When the (010) facet of Ta<sub>2</sub>O<sub>5</sub> (tantalum(V) oxide) (space group Cmmm) (slab thickness = 19.7 Å) is calculated with SevenNet-0 (machine-learned potential), the E<sub>surf</sub> is 0.61 J/m².
When the (11-20) facet of Cd<sub>2</sub>NF (space group R-3m) (slab thickness = 6.9 Å) is calculated with DFT-LDA, the computed band gap E<sub>g</sub> is 0.00 eV. Experiment gives bulk Cd2NF (alloy, Fm-3m) an optical gap of 2.48 eV (298 K, UV-vis diffuse reflectance).
When GeSi2N4 (space group Cc) is calculated with DFT (PBEsol), the atomic volume is 10.1 A^3/atom.
When selenium-site arsenic (next to 3 Sb) in a sheet of GeSb<sub>2</sub>Se<sub>4</sub> (doped with 6.25% arsenic, biaxially strained in-plane by +2.4%) is calculated with PBE+D2 (remark: doubtful), the electron work function is 5.66 eV.
We ran DFT (PBEsol) on a neutral missing zinc atom (site 2 of 3) in MgZn<sub>2</sub>Te<sub>3</sub> (space group Pmm2) (24-atom cell, μ<sub>i</sub> = μ<sub>i</sub>(pure element)) (remark: doubtful: it includes the strain energy of another functional's geometry) and found that its formation enthalpy is 2.63 eV.
We ran WC on the (111) surface of Cs2ZrI6 (space group Fm-3m) (20.0 Å film) and found that its valence band maximum below the vacuum level is 5.51 eV.
When CrAu<sub>4</sub> (space group I4/m) is calculated with DFT (PBE), the average DOS within approximately ±0.2 eV of the Fermi level is 0.498 states/eV per atom, the spin polarization near the Fermi level is 28.21 % and the max. atomic spin moment m<sub>s</sub> is 3.359 Bohr magnetons. Experiment gives it an ordered moment of 3.2 μB (Au4X structure, for Cr, literature magnetic measurement).
We ran DFT-LDA on molybdenum-site tungsten (site 1 of 2) in MoN (molybdenum mononitride) (space group P6<sub>3</sub>/mmc) (1 out of 16) and found that its ΔE<sub>sub</sub> is 0.21 eV.